First-principles data

- Sr<sub>2</sub>CoO<sub>3</sub> [C2/m]: DFT (r2SCAN) largest principal effective mass of holes 22.59 m_0, splitting between the top two valence bands at the VBM 0.11 eV, closest approach in energy of the next band to the lowest conduction band in the vicinity of the CBM 0.64 eV, minimum splitting between the top two valence bands near the VBM 0.01 eV
- ScRhSb [Pnma]: DFT (r2SCAN) width of the energy window where the principal components of Re ε differ in sign 0.00 eV, C* value in CIELAB colour space 2, lightness in CIE L*a*b* colour space 73, color coordinate a* -1, b* value 1, smallest principal value of ħω_p 2.48 eV
- B2 RuGa [Pm-3m]: DFT (r2SCAN) volume 13.5 Å3/atom [measured: volume 13.64 Å³/atom (diffraction)]
- NaLiBi2Te4 [R-3m]: hybrid DFT (HSE06) computed VBM–CBM gap 1.56 eV
- CuHgSCl [Pmc2<sub>1</sub>]: r2SCAN+D4 volume 22.1 Å3/atom [measured: CuHgSCl (Pbam): volume 22.36 Å³/atom (diffraction)]
- calcium chlorite [C2/m]: DFT (r2SCAN) electronic contribution to the dielectric constant 3.26
- Ca<sub>5</sub>MgP<sub>4</sub> [P2<sub>1</sub>/m]: r2SCAN+rVV10 frequency of the lowest Γ-point optical mode 70 cm^-1, highest Γ-point phonon frequency including LO–TO splitting 396 cm^-1
- BaSi2 [P6/mmm]: DFT (r2SCAN) smallest principal value of ħω_p 2.93 eV, solar absorptance α<sub>s</sub> (flat surface) 43 %, localised surface plasmon Q factor (−ε<sub>1</sub>/ε<sub>2</sub>) for 555 nm light 0.00, reflectance (555 nm) 37 %, light transmittance τ<sub>v</sub> of a layer of thickness 10 nm under daylight illumination 63 %, polarization contrast in reflectance at 555 nm 16 points
- MgIn [Pm-3m]: DFT (r2SCAN) total magnetic moment per atom 0.00 Bohr magnetons per atom
- HfSe<sub>2</sub>I<sub>2</sub> [C2/m]: hybrid DFT (HSE06) computed smallest direct band-gap energy E<sub>g</sub>,dir 2.10 eV
- LiScSe<sub>2</sub> [P3m1]: DFT (r2SCAN) volume 22.5 Å3/atom
- KIO2F2 [Pca21]: DFT (r2SCAN) E<sub>compound</sub> − E<sub>competing</sub> phases -44 meV atom⁻¹
- Li2OsSi [P4/nmm]: DFT (r2SCAN) total magnetic moment per atom 0.00 Bohr magnetons per atom
- In<sub>2</sub>Ga<sub>4</sub>O<sub>9</sub> [P-3c1]: DFT (r2SCAN) volume 10.6 Å3/atom
- silver sesquioxide [Fdd2], spin-unpolarized: r2SCAN+D4 computed VBM–CBM gap 0.72 eV
- niobium gallium carbide MAX phase: DFT (r2SCAN) solar absorptance α<sub>s</sub> (flat surface) 47 %, localised surface plasmon Q factor (−ε<sub>1</sub>/ε<sub>2</sub>) for 532 nm light 0.00, reflectance (532 nm) 49 %, light transmittance τ<sub>v</sub> of a layer of thickness 10 nm under daylight illumination 23 %, polarization contrast in reflectance at 532 nm 5 points
- LaSn<sub>2</sub>Bi [P4/mmm]: DFT (r2SCAN) ΔE<sub>f</sub> -0.55 eV/atom
- Ca<sub>2</sub>BiVO<sub>6</sub> [Cmcm]: DFT (r2SCAN) volume 16.5 Å3/atom
- YSnAs2 [R-3m, No. 166]: r2SCAN+rVV10 mass density 6.09 g/cc, E<sub>compound</sub> − E<sub>competing</sub> phases 196 meV atom⁻¹, energy of cohesion 4.25 eV/atom, Fermi-level density of states 0.51 per eV per atom
- InTeI [P2<sub>1</sub>/c]: r2SCAN+rVV10 CBM effective mass 0.62 m_0
- CaI<sub>3</sub>(SCN) [P2<sub>1</sub>]: r2SCAN, of the electrons alone birefringence 1.490, real part of the refractive index 2.466
- Ca<sub>2</sub>AlSiI [R3m]: r2SCAN+rVV10 localised surface plasmon Q factor (−ε<sub>1</sub>/ε<sub>2</sub>) for 633 nm light 0.00, reflectance (633 nm) 30 %
- YBiTa2O8 [P2]: hybrid DFT (HSE06) computed smallest direct band-gap energy E<sub>g</sub>,dir 4.47 eV
- MgTeCl6 [R3]: r2SCAN+rVV10 volume 26.2 Å3/atom
- YBeI [P-3m1]: r2SCAN+rVV10 highest magnetic moment on any atom 0.06 μ_B, J<sub>s</sub> 0.04 T, magnitude of the spin polarisation of the Fermi-level density of states 19 %
- BaNi<sub>2</sub>P<sub>2</sub> [I4/mmm]: linear response in LDA Stoner factor (maximum value) 0.46
- LiThCuP2 [P3m1]: DFT (r2SCAN) mass density 6.38 g/cc, energy of cohesion 4.67 eV/atom
- SrNiP [P6<sub>3</sub>/mmc]: DFT (r2SCAN) electrical resistivity at 300 K 19.6 μΩ-cm
- dipotassium peroxide [P-62m]: hybrid DFT (HSE06) computed VBM–CBM gap 4.16 eV
- MoO<sub>3</sub>·H<sub>2</sub>O [Cmc2<sub>1</sub>]: r2SCAN+D4 ΔE<sub>f</sub> -1.65 eV/atom [measured: H2MoO4 (P-1): formation enthalpy -1046 kJ/mol (white form)]
- KB<sub>2</sub>F<sub>7</sub> [P1]: r2SCAN+rVV10 total magnetic moment per atom 0.00 Bohr magnetons per atom
- ScNiSn [Pnma]: DFT (PBEsol) mass density 7.01 g/cc, Fermi-level density of states 0.48 per eV per atom